Calculated properties

| formula | symmetry | case | theory | result | expt. |
|---|---|---|---|---|---|
| tetragonal Sc₂KSb₂ | I4/mmm | face: (0 0 1) | r²SCAN+rVV10 | area-averaged γ of the equilibrium crystal shape (ECS) 0.50 J m⁻²; flatness of the crystal's equilibrium form 2.63; degree of elongation of the equilibrium particle shape 1; equilibrium morphology sphericity 0.79; formation energy at a particle size of 5 nm -0.659 eV atom⁻¹; area fraction of {001} facets in the Wulff shape 34 % | - |
| rhombohedral MoNi₃O₆ | R3 | - | r²SCAN+U | computed direct gap E_g^dir 2.00 eV | - |
| orthorhombic ReTa₃ | Immm | H interstitial (Hᵢ) | r2SCAN | binding energy for single-H insertion 0.07 eV; V(host + one H atom) − V(host) 2.9 Å3; change in total magnetization of the cell upon insertion of one H atom 0.00 Bohr magnetons | - |
| rhombohedral ordered Ga₀.₅Al₀.₅Sb | R3m | - | DD-r²SCANH with spin-orbit coupling | DD-r²SCANH direct–fundamental gap difference E_g,dir − E_g 0.00 eV | - |
| monoclinic GdSb₁₂As₁₀PTe₃₆ | Cm | - | HSE06 | computed VBM–CBM gap 0.60 eV | - |
| orthorhombic Ga₃NiYCa₂ | Imm2 | - | PBEsol | volume per atom 21.7 Å³ per atom | - |
| trigonal WAl₂O₆ | P3̄1m | - | HSE06 | computed direct gap E_g^dir 4.27 eV | - |
| Pb3Sb3O11 | Pn-3 | - | r2SCAN | volume per atom 13.5 Å³ per atom | - |
| cubic Hf₂BO | Fd3̄m | - | r2SCAN | calculated density 12.31 g/cm^3; cohesive energy of the solid 7.15 eV atom⁻¹; density of states at the Fermi level 0.283 per eV per atom | - |
| monoclinic Mg₄Sr₃ON₄ | C2/m | - | r²SCAN+U ΔSCF, scaled to measurement | estimated lowest 4f→5d absorption energy of Ce³⁺ 1.99 eV | - |
| triclinic V₂Be₂O₇ | P1̄ | - | r²SCAN+rVV10 | volume per atom 9.2 Å³ per atom | - |
| orthorhombic Ga₂Y₄SiSb | Cmcm | - | r2SCAN | area-averaged γ of the equilibrium crystal shape (ECS) 0.75 J m⁻²; dominant facet family's share of the equilibrium crystal shape (ECS) area 54 %; flatness of the crystal's equilibrium form 1.82; degree of elongation of the equilibrium particle shape 1.08; equilibrium morphology sphericity 0.81; formation energy at a particle size of 5 nm -0.750 eV atom⁻¹ | - |
| monoclinic lithium zirconate (Li₂ZrO₃) | C2/m | - | HSE06 | computed VBM–CBM gap 5.78 eV | Li2ZrO3 (C2/c): smallest direct gap = 5.5 eV (powder, UV-vis diffuse reflectance) |
| tetragonal Mo₂AgO₇ | P4̄2₁m | - | r²SCAN+U | largest site-resolved magnetic moment 0.44 Bohr magnetons; saturation magnetic polarisation J_s 0.00 T; magnetic energy difference ΔE = E_other − E_FM (lowest-energy other order) -33 meV per magnetic atom | - |
| trigonal Zr₃Be₂Si₂Bi₂ | P3̄m1 | - | r2SCAN | calculated density 6.92 g/cm^3; cohesive energy of the solid 4.86 eV atom⁻¹; density of states at the Fermi level 0.248 per eV per atom | - |
| hexagonal Tc₃₆C₁₇O | P6̄m2 | spin-unpolarized | r2SCAN | calculated density 10.21 g/cm^3; cohesive energy of the solid 6.74 eV atom⁻¹; density of states at the Fermi level 0.30 per eV per atom | - |
| YZrRe2Os2 | Cmc21 | - | r2SCAN | ΔH_f -0.36 eV atom⁻¹ | - |
| KIr4Al3Ge | P4/nmm | (001) surface | r²SCAN+rVV10 | surface energy 0.17 J m⁻² | - |
| sulvanite-type copper tantalum telluride | - | - | HSE06 | computed VBM–CBM gap 1.86 eV | - |
| trigonal MnZnTeO₆ | P312 | - | r2SCAN | calculated density 5.93 g/cm^3; ΔE vs. competing phases -9 meV atom⁻¹; cohesive energy of the solid 4.18 eV atom⁻¹ | - |
| Ta13VB4C12 | P-3m1 | - | r2SCAN | ΔH_f -0.69 eV atom⁻¹ | - |
| (110) orthorhombic Ta₂LaNaO₇ surface | Imma | - | PBEsol | surface energy 1.35 J m⁻² | - |
| cubic Zr₃Sb₄ | I4̄3d | - | r²SCAN+rVV10 | computed VBM–CBM gap 0.00 eV | - |
| (101) orthorhombic Ni₂AcAs₂ surface | Imm2 | spin-unpolarized | r2SCAN | surface energy 0.93 J m⁻² | - |